Simulation summary

DFT (LDA) run on monoclinic Li2 O3 Ta1 (space group C2/m) finished: volume = 9.2 Å³/atom
DFT-r2SCAN run on monoclinic La2 Na1 S4 Tl1 (space group P2/m) finished: volume = 27.8 Å³/atom
DFT-PBEsol run on orthorhombic Ce1 Ge2 In1 La1 (space group Cmmm) finished: volume = 24.3 Å³/atom
rigid-ion Morse (force field) run on orthorhombic calcium metagermanate perovskite finished: volume = 10.5 Å³/atom; vs experimental value: volume = 10.32 Å³/atom (diffraction)
DFT-r2SCAN run on rhombohedral Ni3 Si4 (space group R3̄m) finished: volume = 12.8 Å³/atom
MACE-MPA-0 (machine-learned potential) run on Ta2Co3Ni3Al4 (space group I4/mmm) finished: volume = 12.6 Å³/atom
DFT-r2SCAN run on rhombohedral F3 O3 Tl3 W1 (space group R3) finished: volume = 18.4 Å³/atom
DFT-PBEsol run on tetragonal Ga1 Ni3 Pt4 (space group I4/mmm) finished: volume = 13.2 Å³/atom
HSE12s run on monoclinic Hg1 Ir1 La2 Rh2 (space group C2/m) finished: volume = 20.0 Å³/atom
DFT-PBEsol run on Ta5WAs6 (space group Amm2) finished: volume = 16.5 Å³/atom
r2SCAN+D4 run on triclinic Cd1 In1 Li1 Te3 (space group P1) finished: volume = 33.4 Å³/atom
r2SCAN+SOC run on tetragonal Ag1 Cu5 (space group P4/mmm) finished: volume = 12.5 Å³/atom
BEEF-vdW run on monoclinic Cr4 Mo2 V1 (space group C2/m) finished: volume = 13.1 Å³/atom
DFT-r2SCAN run on monoclinic Cu2 Hf1 S3 (space group P2₁/m) finished: volume = 19.0 Å³/atom
PET-MAD-S 1.6 (machine-learned potential) run on HfTi2Ga2 (space group P4/mbm) finished: volume = 17.1 Å³/atom
MACE-MPA-0 (machine-learned potential) run on rutile-type ruthenia finished: volume = 11.0 Å³/atom; vs experimental value: volume = 10.46 Å³/atom (diffraction)
DFT-HSE06 run on triclinic As2 Cd1 Ge1 Rb1 (space group P1̄) finished: volume = 28.6 Å³/atom; vs experimental value: volume = 27.30 Å³/atom (173 K, diffraction)
DFT (LDA) run on tetragonal Br2 Cl4 Cs2 La1 Na1 (space group I4/mmm) finished: volume = 31.9 Å³/atom
DFT-PBEsol run on triclinic As2 B4 Ga1 P2 Sb1 (space group P1) finished: volume = 15.0 Å³/atom
r2SCAN+D3(BJ) run on tetragonal Hf5 Te4 (space group I4/m) finished: volume = 23.7 Å³/atom
DFT-PBEsol run on tetragonal Co1 Ga5 Rh4 (space group P4/mmm) finished: volume = 13.0 Å³/atom
vdW-DF2 run on tetragonal Ba2 N1 Sb1 Sr1 (space group P4/mmm) finished: volume = 34.0 Å³/atom
DFT-r2SCAN run on monoclinic As2 In5 Sb3 (space group Cm) finished: volume = 32.4 Å³/atom
r2SCAN+D3(BJ) run on MgCu2Zn3O6 (space group P31m) finished: volume = 11.6 Å³/atom
HSE12 run on orthorhombic Rh1 Ta1 Zn2 (space group Cmm2) finished: volume = 15.0 Å³/atom
DFT-r2SCAN run on rhombohedral K1 P3 Zn4 (space group R3̄m) finished: volume = 19.9 Å³/atom; vs experimental value: volume = 20.19 Å³/atom (200 K, diffraction)
MS1 run on Ta4GaSe4S4 (space group F-43m) finished: volume = 21.2 Å³/atom
PET-MAD-S 1.6 (machine-learned potential) run on rhombohedral As1 I6 Li2 Tl1 (space group R3̄) finished: volume = 38.9 Å³/atom
DFT-PBEsol run on tetragonal Ba1 F10 La2 Sr1 (space group I4/mmm) finished: volume = 14.6 Å³/atom
DFT-r2SCAN run on orthorhombic As1 S2 Sc4 Se1 (space group Cmmm) finished: volume = 19.3 Å³/atom
DFT-PBEsol run on monoclinic C4 Hf1 Nb1 Ta1 W1 (space group Cm) finished: volume = 11.0 Å³/atom
rMS-RPBEl run on BaYAuTe3 (space group Cmcm) finished: volume = 32.7 Å³/atom